Computed values

tetragonal Cs₂CdPbBr₆ in P4/mmm (-1.5% (100) biaxial strain) was studied in DFT-PBEsol, where its volume equals 36.0 Å3/atom. CuPt-ordered In₂AsSb (-0.5% (10-10) biaxial strain) was studied in DFT-PBEsol, where its volume equals 31.2 Å3/atom. rhombohedral Ge₅SiN₈ in R-3m (-1.2% uniaxial deformation along [1-100]) was studied in DFT (r2SCAN), where its volume equals 9.6 Å3/atom. In the lab, K2CuF4 (I4/mmm) shows a volume of 15.64 Å³/atom (diffraction). Within PBE+D3(BJ), monoclinic potassium tetrafluorocuprate(II) (K₂CuF₄) in P2₁/c is found to have a volume of 16.3 Å3/atom. Within PET-MAD-S 1.6 (machine-learned potential), tetragonal GaAl₂As₃ in I-4m2 (+1% uniaxial deformation along [001]) is found to have a volume of 23.0 Å3/atom. Within DFT-PBEsol, tetragonal SnSi₅ in I-4m2 (-1.2% uniaxial deformation along [100]) is found to have a volume of 22.0 Å3/atom. Within DFT-PBE, SnSi9 in R3m is found to have a volume of 21.8 Å3/atom. Within GFN1-xTB (tight binding), Ge3Si in P3m1 (+0.75% biaxial strain in the (0001) plane) is found to have a volume of 24.0 Å3/atom. Within PET-OMAD-S (machine-learned potential), monoclinic CuZr in Cm (-1.5% (010) biaxial strain) is found to have a volume of 16.7 Å3/atom. Within rev-vdW-DF2, rhombohedral GeSiO₃ in R-3 is found to have a volume of 12.4 Å3/atom. tetragonal SrAl₂TiO₆ in I-42m was studied in DFT (LDA), where its volume equals 9.5 Å3/atom. Within PBE+D3, orthorhombic Li₂AuP in Cmcm is found to have a volume of 15.8 Å3/atom. Rb2DyCuCl6 in Fm-3m was studied in DFT-PBEsol, where its volume equals 26.3 Å3/atom. Within DFT-PBE, tetragonal Ba₂ScSbO₆ in P4/mmm (P4/mmm atomic arrangement with 67% mixed pairs) is found to have a volume of 14.3 Å3/atom. trigonal In₈Te₂Se₃S₃ in P3m1 (-1.6% uniaxial deformation along [1-100]) was studied in PET-MAD-S 1.6+D3(BJ) (machine-learned potential), where its volume equals 29.4 Å3/atom. Experiment gives unstrained Si2N2O (Cmc21) a volume of 11.76 Å³/atom (diffraction). Si2N2O in Cmc21 (-1.5% biaxial strain in the (010) plane) was studied in PET-OMat-S (machine-learned potential), where its volume equals 11.9 Å3/atom. trigonal In₃NAs₂ in P3m1 was studied in MACE-MPA-0 (machine-learned potential), where its volume equals 24.7 Å3/atom. Within PBEsol+D3(BJ), SrSnO2 in P4mm (remark: doubtful: it relaxed to a cell whose proportions differ from the given one's by over 8%) is found to have a volume of 15.6 Å3/atom. Experimentally, Ta (P-421m) has a volume of 18.41 Å³/atom (diffraction). tetragonal tantalum in P4₂/mnm was studied in MACE-MPA-0 (machine-learned potential), where its volume equals 18.7 Å3/atom. trigonal InGa₃Te₄ in P3m1 (-0.8% (0001) biaxial strain) was studied in PET-OMAD-S+D3(BJ) (machine-learned potential), where its volume equals 28.6 Å3/atom. CuAu-I ordered InGaAs2 in P-4m2 was studied in PBE+D3(BJ), where its volume equals 25.7 Å3/atom. Experiment gives unstrained Ga2Se3 (Cc) a volume of 24.56 Å³/atom (diffraction). monoclinic gallium(III) selenide (-2.25% (001) biaxial strain) was studied in DFT-PBEsol, where its volume equals 23.5 Å3/atom. Within DFT-PBEsol, orthorhombic Ba₃ZrTi₂O₉ in Amm2 (-1% (001) biaxial strain) is found to have a volume of 13.0 Å3/atom. Within DFT-PBEsol, tetragonal Mg₂CdZnO₄ in P4/mmm (+3% (001) biaxial strain) is found to have a volume of 11.0 Å3/atom.